Calculations on InAl4Sb3As2 (I-4m2) with r2SCAN yield a density of 4.401 g/cm³, a mean distance to the nearest neighbour of 2.598 Å, a lattice constant a of 4.290 Å, a lattice constant c of 30.26 Å and a mean distance from the Sb site to its 4 nearest neighbours of 2.656 Å. Calculations on Na2SiGeH6 (Pm) with r2SCAN yield a mean electron effective mass of 0.47 m_e. Calculations on TeO3 (R-3c) (+0.8% uniaxial strain along [0001]) with PET-OMat-S (machine-learned potential) yield an energy relative to the unstrained cell of 0.390 meV/atom and a uniaxial stress, positive in tension of 1.260 GPa. With PBEsol+D3, we obtain for BaMg7O8 (P-6m2) (remark: doubtful: it includes the strain energy of another functional's geometry) an energy of mixing from BaO and MgO in the P63/mmc structure of 236.4 meV/atom. With r2SCAN, we obtain for CaAg2AlS4 (I-42m) a formation energy of -1.05 eV/atom. Calculations on Ag7Sn (Fm-3m) (ε_biax = +1% in the (111) plane) with PBEsol (remark: without LO-TO splitting) yield a highest zone-center phonon frequency of 171 cm-1. Calculations on PS (C2/c) (at 2 GPa) with LDA yield a volume of 18.9 Å³/atom. In the lab, PS (C2/c) at ambient pressure shows a volume of 23.57 Å³/atom (diffraction). Calculations on KRbMg2Sb2 (P4mm) with PBEsol yield a volume of 32.3 Å³/atom. With PET-MAD-S 1.6 (machine-learned potential), we obtain for TiSiC2 (P3m1) (-3% strain applied along the [0001] axis) a volume of 11.5 Å³/atom. With LDA, we obtain for MgHfAg2 (Fm-3m) a formation energy of -0.15 eV/atom. Calculations on BaCu2Al (R-3m) with vdW-DF3-opt2 yield a volume of 22.4 Å³/atom. With PBEsol, we obtain for Au2CuAgIn8 (I4/mmm) a volume of 22.6 Å³/atom. Calculations on ScIrSn (F-43m) with r2SCAN+rVV10 yield a density of states within about 0.2 eV of the Fermi level of 1.057 states/eV per atom, a mean Fermi velocity of 3.552 10⁵ m/s, a Drude plasma energy (mean over directions) of 4.566 eV and a resistivity times mean free path, ρλ (mean over directions) of 9.959 10⁻¹⁶ Ω m². Calculations on ZnSiN2 (R-3m) with PET-OMAD-S+D3(BJ) (machine-learned potential) (remark: without LO-TO splitting) yield a highest zone-center phonon frequency of 749 cm-1. With PET-OMAD-S (machine-learned potential), we obtain for ZnO (zinc monoxide) (P63mc) a volume of 11.8 Å³/atom. With PBEsol, we obtain for In3Al3N2Sb4 (P3m1) (remark: without LO-TO splitting) a highest zone-center phonon frequency of 668 cm-1. With HSE06, we obtain for BaSr5SSe3Te2 (Cm) (-1.6% strain applied along the [100] axis) a lattice constant a of 19.57 Å, a lattice constant b of 4.549 Å, a lattice constant c of 9.119 Å, a density of 4.610 g/cm³, a mean distance to the nearest neighbour of 3.141 Å and a shortest distance from Ba to its first shell of neighbours of 3.203 Å. Calculations on In3GaTe2SeS (Cm) with MS0 yield a mean electron effective mass of 0.16 m_e. With r2SCAN+D4, we obtain for CsClF2 (R-3m) a mean electron effective mass of 1.71 m_e. With r2SCAN, we obtain for Cs4Li4Te3S (I4mm) a static dielectric constant of 9.3. Calculations on KCuI2 (I-42d) with HSE12+SOC yield a mean electron effective mass of 0.28 m_e. With optB88-vdW, we obtain for WPt2Cu (Cmmm) a density of states within about 0.4 eV of the Fermi level of 0.509 states/eV per atom. Calculations on Cs2GeP2 (Ibam) with r2SCAN+SOC yield a volume of 34.7 Å³/atom. With HSE06, we obtain for BiSb3S4O4 (Amm2) a formation energy of -0.64 eV/atom.